First-principles data

According to HSE06 with spin-orbit coupling, tetragonal AgCuInGaTe4 (space group I-4) has a DOS effective mass of electrons in the n region of 0.17 m0 and a calculated minimum direct gap minus fundamental gap of 0.00 eV.
According to r2SCAN, a (31-1)-oriented surface of monoclinic Y2W2C3 (space group C2/m) has an electron work function of 3.48 eV.
Experiment gives LaCrO3 (Pnma) a volume of 11.77 Å³/atom (diffraction). At the r²SCAN+U level, orthorhombic perovskite lanthanum chromite shows a volume per atom of 11.8 Å^3/atom.
Experiment gives Ca2AsI (R-3m) a volume of 31.10 Å³/atom (diffraction). At the r²SCAN+rVV10 level, rhombohedral Ca2AsI (space group R-3m) shows a volume per atom of 30.4 Å^3/atom.
At the r2SCAN level, cubic CsAlO2 (cesium aluminate) (space group Fd-3m) (spin-restricted) shows a calculated smallest direct band-gap energy Eg,dir of 5.34 eV.
At the r2SCAN level, a (110)-oriented surface of orthorhombic MgHg2O3 (space group Cmc2_1) shows a γ_surf of 0.69 J/m2.
According to HSE06, orthorhombic Mg2VN3 (space group Cmc2_1) has a volume per atom of 11.9 Å^3/atom.
At the r²SCAN0, of the electrons alone, at long wavelengths level, Sr2Sc2(B2O5)(BO3)2 (space group P-1) shows a n_max − n_min of 0.099 and a refr. index of 1.711.